How well do first-principles methods describe LiSr2Be(B2O5)(BO3) (P21/c)?

Volume: calculated: r2SCAN 11.45 Å³/atom | experiment: 11.46 Å³/atom (293 K, diffraction)